Within r²SCAN+rVV10, zinc- and niobium-codoped wurtzite GaN, with 4.17% and 2.08% of cation sites occupied, respectively (stress-free, one quasi-random Ga45Zn2NbN48 cell) (remark: not checked against measurements) is found to have a unit-cell edge length a of 3.187 Å and a lattice constant c of 5.182 Å.

Within r²SCAN, BaPd4B [Pnma, orthorhombic] (axes b < a < c) is found to have a lattice parameter along the a axis of 6.139 Å, a b-axis length of 5.643 Å and a lattice parameter c of 12.065 Å.

Within GGA-PBEsol, B-doped wurtzite AlN with B on 12.5% of cation sites (stress-free, one quasi-random Al42B6N48 cell) (remark: not checked against measurements) is found to have a unit-cell edge length a of 3.047 Å and a lattice constant c of 4.885 Å.

yttrium- and cerium-doped Pca2_1 Hf0.5Zr0.5O2 with the two dopants on 6.25% and 3.12% of the cation sites respectively and 1.56% of the O sites vacant for charge compensation (stress-free, one quasi-random Zr15Hf14Y2CeO63 cell) was studied in GGA-PBEsol, where its unit-cell edge length a equals 5.257 Å, its b-axis length equals 5.063 Å and its lattice constant c equals 5.096 Å.

calcium-doped ZnO, rocksalt phase, doping level 50% of cation sites (stress-free, one quasi-random Zn24Ca24O48 cell) was studied in GGA-PBEsol (remark: not checked against measurements), where its unit-cell edge length a equals 4.545 Å.

Pca2₁ ZrO2 with 6.25% Ga on cation sites and 3.12% F on anion sites (stress-free, one quasi-random Zr30Ga2O62F2 cell) was studied in r²SCAN (remark: not checked against measurements), where its unit-cell edge length a equals 5.302 Å, its b-axis length equals 5.063 Å and its lattice constant c equals 5.087 Å.

Within GGA-PBEsol, zinc blende Al0.67Sc0.33N doped with 8.33% Y on the cation sites (stress-free, one quasi-random Al28Sc16Y4N48 cell) (remark: not checked against measurements) is found to have a unit-cell edge length a of 4.601 Å.

Within r²SCAN+rVV10, perovskite SrTiO3 with 1 Mg for Ti and 2 La for Sr in 8 formula units (lowest arrangement found, stress-free, space group P1, pseudocubic axes a ≤ b ≤ c) (remark: not checked against measurements) is found to have a unit-cell edge length a of 3.889 Å, a cell length b of 3.905 Å, a lattice parameter c of 3.918 Å, a unit-cell volume per formula unit (V/Z) of 59.49 Å^3, a ⟨B–X–B⟩ angle (B = octahedral cation, X = bridging anion) of 167.6 ° and a largest departure of a unit-cell angle from 90° of 0.3 °.

Within r²SCAN, zinc blende GaN doped with 58.3% Sc on the cation sites (stress-free, one quasi-random Sc28Ga20N48 cell) is found to have a unit-cell edge length a of 4.718 Å.

the 180° domain wall on (21-30) in wurtzite Ga0.565Sc0.435N (an IDB* with a kink every 2½ cells, whose step moves those kinks, one random arrangement of 216 sites) was studied in r²SCAN+rVV10, where its a_single-domain equals 3.343 Å and its c-axis lattice parameter (single domain) equals 5.166 Å.

Within r²SCAN, YZnSn2 [P4/nmm, tetragonal] is found to have a lattice parameter along the a axis of 4.334 Å and a lattice parameter c of 9.908 Å.

rock salt AlN with Zn on 4.17% of the cation sites and V on 2.08% of the cation sites (stress-free, one quasi-random Al45Zn2VN48 cell) was studied in GGA-PBEsol (remark: not checked against measurements), where its unit-cell edge length a equals 4.060 Å.

Within r²SCAN+rVV10, TiO2 (rutile phase, 8-f.u. supercell, 2 Ti replaced with Sn) (one quasi-random cell, stress-free, space group P1, the ideal rutile cell's axes a ≤ b) (remark: not checked against measurements) is found to have a unit-cell edge length a of 4.630 Å, a cell length b of 4.632 Å, a lattice parameter c of 3.017 Å and a unit-cell volume per formula unit (V/Z) of 32.34 Å^3.

molybdenum disilicide [I4/mmm, tetragonal] (C11b structure) was studied in r²SCAN, where its lattice parameter along the a axis equals 3.202 Å and its lattice parameter c equals 7.817 Å. As measured, it has a = 3.19, c = 7.83 Å (C11b).

Sc-doped layered hexagonal AlN (16.7% of cation sites, layers held flat) (clamped to the wurtzite phase's (0001) plane at +2% biaxial strain, one quasi-random Al40Sc8N48 cell) was studied in GGA-PBEsol (remark: not checked against measurements), where its unit-cell edge length a equals 3.251 Å and its lattice constant c equals 4.345 Å.

anatase TiO2:Y (4 Y replacing Ti, 2 O vacancies, 8-formula-unit cell) (lowest arrangement found, stress-free, space group C2/c, the ideal anatase cell's axes a ≤ b) was studied in LDA (remark: not checked against measurements; the anatase cell is probably only metastable; the anatase cell is partly reconstructed), where its unit-cell edge length a equals 3.662 Å, its cell length b equals 3.938 Å, its lattice parameter c equals 10.773 Å, its unit-cell volume per formula unit (V/Z) equals 38.65 Å^3 and its largest departure of a unit-cell angle from 90° equals 5.7 °.

Within r²SCAN, a random bcc Mo0.75Ta0.25 alloy is found to have a unit-cell edge length a of 3.185 Å, a mean d(Mo-Mo) of 2.748 Å, an average molybdenum-tantalum bond length of 2.766 Å and a mean d(Ta-Ta) of 2.815 Å.

HfO2 (polar orthorhombic Pca2₁) doped with Gd on 6.25% of the cation sublattice and charge-balanced by vacancies on 1.56% of O sites ((001) film at +3% biaxial strain, one quasi-random Hf30Gd2O63 cell) was studied in r²SCAN+rVV10 (remark: not checked against measurements), where its unit-cell edge length a equals 5.408 Å, its b-axis length equals 5.187 Å and its lattice constant c equals 4.997 Å.

Sc-doped layered hexagonal AlN (41.7% of cation sites, layers held flat) (clamped to the wurtzite phase's (0001) plane at -2% biaxial strain, one quasi-random Al28Sc20N48 cell) was studied in GGA-PBEsol (remark: not checked against measurements), where its unit-cell edge length a equals 3.252 Å and its lattice constant c equals 4.539 Å.

Within LDA, Sc-doped wurtzite GaN with Sc on 37.5% of cation sites (stress-free, one quasi-random Ga30Sc18N48 cell) is found to have a unit-cell edge length a of 3.285 Å and a lattice constant c of 5.139 Å.

gadolinium-doped GaN, rocksalt phase, doping level 8.33% of cation sites (stress-free, one quasi-random Ga44Gd4N48 cell) was studied in LDA (remark: not checked against measurements), where its unit-cell edge length a equals 4.266 Å.

Within GGA-PBEsol, zinc blende AlN with Zn on 16.7% of the cation sites and Ti on 16.7% of the cation sites (stress-free, one quasi-random Al32Zn8Ti8N48 cell) (remark: not checked against measurements) is found to have a unit-cell edge length a of 4.439 Å.

zinc- and molybdenum-codoped wurtzite AlN, with 25% and 8.33% of cation sites occupied, respectively (stress-free, one quasi-random Al32Zn12Mo4N48 cell) was studied in LDA (remark: not checked against measurements), where its unit-cell edge length a equals 3.145 Å and its lattice constant c equals 5.036 Å.

beta1-Cu3Al [Fm-3m, cubic] was studied in r²SCAN (remark: the lattice has imaginary phonons at 295 K in one or more functionals), where its lattice parameter along the a axis equals 5.7813 Å. When Cu3Al (Fm-3m) is measured, a = 5.84 Å (β1, BiF3 type, listed for 300-600 C).

Within GGA-PBEsol, a NaCl-type MgO–BeO superlattice with (001) orientation (2 and 2 cation planes in turn, stress-free, space group P4/nmm, pseudocubic axes a ≤ b) (remark: not checked against measurements; the rock-salt cell is probably only metastable; the structure is a saddle, not a minimum) is found to have a unit-cell edge length a of 4.057 Å, a cell length b of 4.057 Å, a lattice parameter c of 3.806 Å and a unit-cell volume per formula unit (V/Z) of 15.66 Å^3.

nickel beryllide [Pm-3m, cubic] was studied in GGA-PBEsol (remark: the lattice has imaginary phonons at 295 K in one or more functionals), where its lattice parameter along the a axis equals 2.5829 Å. As measured, it has a = 2.608 Å (CsCl type (B2)).

Within r²SCAN+rVV10, O-doped wurtzite AlN with O on 6.25% of anion sites and charge-compensating vacancies on 2.08% of cation sites (stress-free, Al47N45O3 cell) (remark: not checked against measurements) is found to have a unit-cell edge length a of 3.104 Å and a lattice constant c of 4.962 Å.

Within GGA-PBEsol, polar orthorhombic (Pca21) Hf0.5Zr0.5O2 with Ge on 3.12% of the cation sites and uncompensated vacancies on 1.56% of the O sites (stress-free, one quasi-random Zr16Hf15GeO63 cell) (remark: not checked against measurements) is found to have a unit-cell edge length a of 5.250 Å, a b-axis length of 5.028 Å and a lattice constant c of 5.068 Å.

Within GGA-PBEsol, anatase TiO2 with 5 Hf for Ti in 8 formula units (one quasi-random cell, stress-free, space group P2, the ideal anatase cell's axes a ≤ b) (remark: not checked against measurements) is found to have a unit-cell edge length a of 3.900 Å, a cell length b of 3.900 Å, a lattice parameter c of 10.221 Å, a unit-cell volume per formula unit (V/Z) of 38.86 Å^3 and a largest departure of a unit-cell angle from 90° of 0.2 °.

Within r²SCAN+rVV10, Hf0.5Zr0.5O2 (polar orthorhombic Pca2₁) doped with Er on 18.8% of the cation sublattice and charge-balanced by vacancies on 4.69% of O sites (stress-free, one quasi-random Hf13Zr13Er6O61 cell) (remark: not checked against measurements; the polar phase is strongly distorted; a more distorted form of the stress-free polar phase is lower) is found to have a unit-cell edge length a of 5.236 Å, a b-axis length of 5.117 Å and a lattice constant c of 5.121 Å.

Within r²SCAN, D019 WIr3 is found to have a lattice parameter along the a axis of 5.509 Å and a lattice parameter c of 4.398 Å. Experimentally, it has a = 5.496, c = 4.39 Å (diffraction).

L12 ZrIr3 [Pm-3m] was studied in RPBE, where its lattice parameter along the a axis equals 3.9955 Å. In experiments on it, a = 3.943 Å (Cu3Au type).